We ran MACE-MPA-0+D3(BJ) (machine-learned potential) on Mg2ScGa3O8 (space group Cm) and found that its mean atomic volume is 11 Å³/atom.
We ran DFT (r2SCAN) on PtCo3Ge2Si2 (space group Pm) (uniaxially strained by +1% along [001]) and found that its distance from cobalt to the furthest atom in its first coordination sphere is 2.948 Å and its mean lateral strain ε_lat is -0.318 %.
We ran DFT (PBEsol) on rhombohedral NdOF and found that its mean atomic volume is 14 Å³/atom. In experiments on it, the volume is 14.74 Å³/atom (diffraction).
When PbSnO3 (space group Pm-3m) (constrained to the PbTiO3 lattice) is calculated with r2SCANh, the calculated band-gap energy is 4.2 eV. Experiment gives unstrained PbSnO3 (Fd-3m) a band gap of 2.8 eV (powder, UV-vis diffuse reflectance).
We ran DFT (r2SCAN) on Cs4F2ICl (space group P4/m) and found that its calculated band-gap energy is 3.9 eV.
When ZrPbSi2O8 (space group Pmmm) is calculated with DFT (PBE) (remark: doubtful: the gap is so narrow that the bands may be inverted), the mh* (harmonic average over directions) is 2.224 mₑ.
We ran DFT (PBEsol) on CsRbO (space group F-43m) (under biaxial strain of -0.5% in the (001) plane) and found that its calculated smallest direct gap is 2.226 eV.
When GdMnO3 (space group Pnma) is calculated with PBE+U, the net spin moment is 0.6 μ_B/atom.
We ran PET-OMat-S (machine-learned potential) on Ni2InSb (space group Pmma) ([001] axis strained by +2%, remaining dimensions unchanged) and found that its strain energy is 2.856 meV/atom and its uniaxial stress (tension positive) is 2.591 GPa.
When PdNiSi2 (space group Pmn21) is calculated with DFT (PBEsol) (remark: doubtful), the DOS within ~0.2 eV of EF is 0.240 states/eV per atom.
When InGa2SbAs2 (space group P3m1) is calculated with TPSS (remark: doubtful), the DOS within ~0.2 eV of EF is 0.020 states/eV per atom.
When BeCo2O3 (space group Imm2) (under biaxial strain of -2% in the (001) plane) is calculated with SevenNet-l3i5 (machine-learned potential), the strain energy is 2.355 meV/atom and the avg. in-plane stress (+ = tension) is -1.843 GPa.
When KNiS6I (space group P312) is calculated with MACE-MPA-0 (machine-learned potential) (remark: doubtful: it relaxed to a cell whose proportions differ from the given one's by over 8%), the mean atomic volume is 32 Å³/atom.
When Au2CuInBi (space group P3m1) is calculated with PW91, the DOS within ~0.2 eV of EF is 0.371 states/eV per atom.
When ErCo9Ge2 (space group I41/amd) is calculated with DFT (PBE), the lattice parameter along the a axis is 9.739 Å and the cell length c is 6.387 Å.
We ran DFT (PBEsol) on Zr2NiCo3 (space group R-3m) and found that its DOS within ~0.2 eV of EF is 1.253 states/eV per atom, its spin polarization P close to the Fermi level is -24.08 % and its largest local magnetic moment (spin contribution) is 0.416 μ_B.
We ran DFT (PBE) on a sheet of GeBi2Te4 and found that its lattice parameter along the a axis is 4.346 Å, its average nearest-neighbor distance is 3.040 Å and its out-of-plane distance between the outermost atoms is 11.33 Å.
We ran SCAN on ordered W0.25Mo0.75 (space group P2/m) (uniaxially strained by +1.5% along [100]) and found that its DOS within ~0.2 eV of EF is 0.513 states/eV per atom and its average vF is 7.840 10⁵ m/s.
When a 2D sheet of SnAsSe3 (uniaxial ΔL/L0 = +4.8% along the in-plane direction orthogonal to a shortest lattice vector) is calculated with DFT (PBE), the calculated smallest direct gap is 0.785 eV.
We ran EAM (force field) on Fe14CoNi (space group Cmmm) and found that its K0 is 170 GPa.
We ran DFT (PBEsol) on Ag2PdSn (space group Pm) (uniaxially strained by -2% along [001]) and found that its mean atomic volume is 17 Å³/atom.
When BaReSbBi (space group I4/mmm) is calculated with DFT (PBE) (remark: doubtful: it includes the strain energy of another functional's geometry), the ΔEf is 0.0 eV atom⁻¹.
We ran MACE-MPA-0 (machine-learned potential) on Li8RhO6 (space group P63cm) (remark: without LO-TO splitting) and found that its maximum zone-center phonon frequency (no LO-TO splitting) is 598 cm^-1.
We ran Stillinger-Weber (force field) on Hg5STe4 (space group R3m) and found that its lowest zone-centre optic mode frequency (negative when imaginary) is 22.14 cm^-1.